DFT results

According to AM05, BaCaSbH (space group P-6m2) has an atomic volume of 27.7 Å3/atom.
At the vdW-DF-cx level, orthorhombic Ti2NbAl5 (space group #47) shows an atomic volume of 15.9 Å3/atom.
At the HSE12s level, tetragonal Na2TlPSe4 (space group #121) (at p = 4 GPa) shows an atomic volume of 24.9 Å3/atom.
At the rev-vdW-DF2 level, orthorhombic Al2SSe2 (space group #44) shows an atomic volume of 23.9 Å3/atom.
At the GFN1-xTB (tight binding) level, Pd (space group Fm-3m) shows an atomic volume of 15.8 Å3/atom. Measurements on Pd (Fm-3m) find a volume of 14.71 Å³/atom (diffraction).
At the r2SCAN+SOC level, trigonal InGa2Al3Sb6 (space group #156) ((11-20) biaxial strain, ε = +2%) shows an atomic volume of 31.0 Å3/atom.
At the BEEF-vdW level, Nb2CSe2 (space group C2/m) shows an atomic volume of 18.5 Å3/atom.
At the SCAN level, LaYRuPd (space group F-43m) shows an atomic volume of 21.7 Å3/atom.
According to mBEEF, cubic HfRuNiAl (space group #216) has an atomic volume of 14.2 Å3/atom.
At the hybrid DFT (HSE06) level, orthorhombic AuInSn (space group #31) shows an atomic volume of 24.4 Å3/atom.
According to DFT (LDA), orthorhombic AuGaSSe (space group #24) has an atomic volume of 22.0 Å3/atom.
At the PET-OMat-S (machine-learned potential) level, CoNi3Ga4Ge4 (space group I-42m) shows an atomic volume of 14.8 Å3/atom.
According to DFT (r2SCAN), tetragonal InGa2AlSb4 (space group #111) ((001) biaxial strain, ε = +1%) has an atomic volume of 30.8 Å3/atom.
At the PET-MAD-S 1.6+D3(BJ) (machine-learned potential) level, triclinic GeTeI (space group #2) shows an atomic volume of 36.5 Å3/atom.
According to hybrid DFT (HSE06), rhombohedral InAl3P2Sb2 (space group #160) has an atomic volume of 26.0 Å3/atom.
At the DFT (PBEsol) level, tetragonal MnCo2Ga3 (space group #123) ((110) biaxial strain, ε = -2.4%) shows an atomic volume of 11.5 Å3/atom.
According to HISS, tetragonal FeCo2Pt (space group #123) (remark: doubtful: it relaxed to a cell whose proportions differ from the given one's by over 8%) has an atomic volume of 13.1 Å3/atom.
According to DFT (LDA), cubic MgLiCuZn (space group #216) has an atomic volume of 14.1 Å3/atom.
At the GAM level, trigonal In2NSb (space group #156) shows an atomic volume of 25.1 Å3/atom.
According to r2SCAN+rVV10, NbTaMo4 (space group Cmmm) has an atomic volume of 16.2 Å3/atom.
At the DFT (r2SCAN) level, tetragonal Fr2AgScBr2Cl4 (space group #139) shows an atomic volume of 30.9 Å3/atom.
According to DFT (PBEsol), cooperite (PtS) (at p = 6 GPa) has an atomic volume of 17.6 Å3/atom. Experiment gives PtS (P42/mmc) at ambient pressure a volume of 18.36 Å³/atom (diffraction).
At the DFT (r2SCAN) level, CdZn4S2Te3 (space group Cm) shows an atomic volume of 25.8 Å3/atom.
At the SevenNet-0 (machine-learned potential) level, rhombohedral HgBe4Se2Te3 (space group #160) shows an atomic volume of 22.7 Å3/atom.